Simulation summary

K2NiF4-type Ca<sub>2</sub>GeO<sub>4</sub> (ε = +1.5% along [110], all other strain components zero) was studied in PBEsol, where its total energy per atom referenced to zero strain equals 1.967 meV atom⁻¹ and its uniaxial stress (tension positive) equals 3.560 GPa.
Within r2SCAN+D3(BJ), C<sub>20</sub>H<sub>13</sub>Br<sub>2</sub>P in P-1, triclinic (remark: doubtful: the cell isn't fully relaxed) is found to have a conduction-band effective mass of 2.29 mₑ.
In<sub>2</sub>ZnTa in P4/mmm, tetragonal was studied in MACE-MPA-0 (machine-learned potential), where its polycrystalline shear modulus in the Voigt-Reuss-Hill approximation equals 41.63 GPa, its Young's modulus (Voigt–Reuss–Hill average) equals 111.3 GPa, its c<sub>11</sub> equals 147.5 GPa, its c<sub>12</sub> equals 83.29 GPa, its c<sub>13</sub> equals 101.5 GPa and its c<sub>33</sub> equals 163.9 GPa.
Within PBEsol, Co4CuAl5 in R-3m (+1% biaxial strain in the (0001) plane) is found to have a DOS near E<sub>F</sub> (about ±0.2 eV) of 0.567 states/eV per atom, a total energy per atom referenced to zero strain of 2.896 meV atom⁻¹ and a ⟨σ<sub>∥</sub>⟩ (tension positive) of 3.919 GPa.
C20H12N4S4 in C2/c was studied in PET-OMat-S+D3(BJ) (machine-learned potential) (remark: without LO-TO splitting), where its top zone-centre optical mode equals 3188 cm^-1.
OsNb<sub>2</sub> in P-3m1, trigonal was studied in PBEsol, where its volume per atom equals 16.1 A^3/atom.
Within r2SCAN, V<sub>2</sub>C in P-3m1, trigonal is found to have a volume per atom of 10.8 A^3/atom. When V2C (Pbcn) is measured, the volume is 10.99 Å³/atom (diffraction).
rhombohedral S (-1.5% (11-20) biaxial strain) was studied in DD-r2SCANH, where its lowest photon energy hν with α ≥ 10 μm⁻¹ equals 4.812 eV, its power reflection coefficient at 589 nm equals 15.91 %, its real refractive index (589 nm) equals 2.328, its extinction coefficient κ (λ = 589 nm) equals 0.000, its real refractive index (193 nm) equals 2.497 and its extinction coefficient κ (λ = 193 nm) equals 1.511. Experimentally, unstrained S (orthorhombic, Fddd) has a refractive index of 2.04 (at 589 nm, anisotropic crystal).
Within HSE06, LiVPtZn in F-43m (remark: doubtful: a missing or small moment may come from starting with too little spin, or none) is found to have a computed band gap E<sub>g</sub> of 0.82 eV.
Ag3AsO4 in P-43n (at 8 GPa) was studied in r2SCAN, where its volume per atom equals 13.5 A^3/atom. In the lab, Ag3AsO4 (P-43n) at ambient pressure shows a volume of 14.31 Å³/atom (diffraction).
Cs<sub>2</sub>I<sub>3</sub>BrF<sub>2</sub> in I4mm, tetragonal was studied in HISS, where its computed band gap E<sub>g</sub> equals 3.12 eV.
Within HISS, Co<sub>8</sub>AgNiPt<sub>2</sub> in P2/m, monoclinic (+2% axial strain in the [010] direction) is found to have a magnetization M of 1.46 μB per atom.